First-principles data

We ran LDA on Al3InN3Sb in Pm, No. 6 and found that its formation energy is -0.6 eV per atom.
We ran MGGAC on ordered K0.5Rb0.5Te0.5Se0.5 in P3m1, No. 156 and found that its hole mass (harmonic mean over directions) is 1.396 m_e.
When Zr3S2Se4 in R3, No. 146 (at 0.5 GPa) is calculated with GFN1-xTB (tight binding) (remark: doubtful: it relaxed to a cell whose proportions differ from the given one's by over 8%), the volume is 23 Å³ per atom.
When Hf2TiTe6 in P-3m1 (+1% biaxial strain in the (0001) plane) is calculated with optB88-vdW, the density of states within about 0.2 eV of the Fermi level is 0.388 states/eV per atom.
As measured, MoSrO4 (I41/a) has a refractive index of 1.91 (at 589 nm). When scheelite-type MoSrO4 is calculated with PBEsol+U, the mean electronic relative permittivity is 3.677, the long-wavelength refractive index (mean over directions) is 1.918 and the birefringence (extraordinary less ordinary index) is 0.006.
When MgB2C2 in Pnnm, No. 58 (at 10 GPa) is calculated with r2SCAN (remark: without LO-TO splitting), the highest zone-center phonon is 1208 cm⁻¹.
When TlScGeI6 in P312, No. 149 is calculated with PET-MAD-S 1.6 (machine-learned potential), the volume is 43 Å³ per atom.
We ran PBEsol on CaSrNBr in R3m, No. 160 and found that its elastic constant C33 is 99.56 GPa, its elastic constant C44 is 30.16 GPa, its Poisson's ratio (Hill average) is 0.247, its longitudinal speed of sound in a polycrystal is 4.857 km/s, its transverse speed of sound in a polycrystal is 2.813 km/s and its elastic Debye temperature is 332.8 K.
When ordered Cd0.25Zn0.75O in R3m, No. 160 is calculated with PBEsol (remark: doubtful), the lattice thermal conductivity along the c axis at 300 K is 5.626 W/(m K).
We ran PBEsol on Ga3MgCa in I-4m2, No. 119 and found that its volume is 20 Å³ per atom.
We ran HSE06 on TiP-type MoC and found that its lowest optical phonon at the zone centre (negative if imaginary) is 156.4 cm⁻¹.
When ZrVAg in P4/nmm is calculated with PET-OMat-S (machine-learned potential), the volume is 18 Å³ per atom.
When ordered CdS0.8Se0.2 in R3m, No. 160 (at 4 GPa) is calculated with r2SCAN, the volume is 25 Å³ per atom.
We ran r2SCAN on Cu4TiMg in Cmmm, No. 65 (fixed MgTiAu4 cell) and found that its lowest optical phonon at the zone centre (negative if imaginary) is 26.16 cm⁻¹.
When AuCuRuV in Pmmm, No. 47 is calculated with PBEsol+DMFT, the largest lasting moment of a d shell in the paramagnet is 0.816 μB, the largest instantaneous moment of a d shell is 2.035 μB and the mass enhancement of the quasiparticles is 1.663.
We ran r2SCAN on Pt2Ni3Co in P3m1, No. 156 and found that its formation energy is 0.0 eV per atom.
We ran HSE06 on RuTiSr2O6 in I4/m, No. 87 and found that its largest spin moment on one atom is 1.493 μB.
When VWS3Se in P3m1, No. 156 (+1.5% (0001) biaxial strain) is calculated with r²SCAN-L, the density of states within about 0.2 eV of the Fermi level is 0.286 states/eV per atom, the spin polarisation near the Fermi level is -70.85 % and the largest spin moment on one atom is 0.923 μB.
When wolframite-type VInO4 (-1.5% (100) biaxial strain) is calculated with PBEsol, the static dielectric constant is 37.
We ran r2SCAN on SrGeS2 in R-3m (remark: without LO-TO splitting) and found that its highest zone-center phonon is 256 cm⁻¹.
We ran BEEF-vdW on AlTi2C MAX phase in P63/mmc, No. 194 and found that its density of states within about 0.2 eV of the Fermi level is 0.357 states/eV per atom.
We ran r2SCAN on ordered Co2Si0.25Ge0.75 in Pm-3m, No. 221 and found that its density of states within about 0.4 eV of the Fermi level is 1.131 states/eV per atom.
We ran MACE-MPA-0 (machine-learned potential) on AuSrBa2 in Amm2, No. 38 and found that its formation energy is -0.3 eV per atom.
When Zn2La3Si in P4/mmm, No. 123 is calculated with SevenNet-l3i5 (machine-learned potential), the elastic constant C44 is 31.60 GPa, the Poisson's ratio (Hill average) is 0.344, the longitudinal speed of sound in a polycrystal is 3.574 km/s, the transverse speed of sound in a polycrystal is 1.742 km/s and the elastic Debye temperature is 196.0 K.
When Al2Pt2La in I4/mmm, No. 139 is calculated with r²SCAN+SOC (remark: doubtful: it includes the strain energy of another functional's geometry), the formation energy is -1.2 eV per atom.
We ran PET-OMat-S (machine-learned potential) on SnCu2Ca2 in Cmmm, No. 65 (fixed Y2Cu2Sn cell) and found that its lowest optical phonon at the zone centre (negative if imaginary) is 87.83 cm⁻¹.
When GaPtF6 in C2/m, No. 12 is calculated with r²SCAN+rVV10, the density is 6.265 g/cm³, the mean distance to the nearest neighbour is 1.909 Å, the lattice constant a is 5.054 Å, the lattice constant c is 5.053 Å, the β of the conventional cell is 106.0 ° and the mean distance from the Ga site to its 6 nearest neighbours is 1.910 Å.
We ran r²SCANh on Al2NP in Pmn21, No. 31 (-2% (001) biaxial strain) and found that its theoretical smallest direct gap is 1.229 eV.
When unstrained TiO2 (I41/amd) is measured, the volume is 11.36 Å³/atom (diffraction). We ran GFN1-xTB (tight binding) on anatase (TiO2) (+1% strain applied along the [110] axis) and found that its volume is 10 Å³ per atom.
We ran r2SCAN on Sc4AlGa3 in Cm and found that its lattice constant a is 7.257 Å, its lattice constant b is 8.215 Å, its lattice constant c is 5.595 Å, its density is 4.376 g/cm³, its mean distance to the nearest neighbour is 2.722 Å and its β of the conventional cell is 108.8 °.
When AlPS2Se2 in C2, No. 5 is calculated with HSE06, the theoretical band gap is 2.7 eV.
When PtRh2ScB in P4/mmm, No. 123 is calculated with r2SCAN, the density of states within about 0.2 eV of the Fermi level is 0.053 states/eV per atom.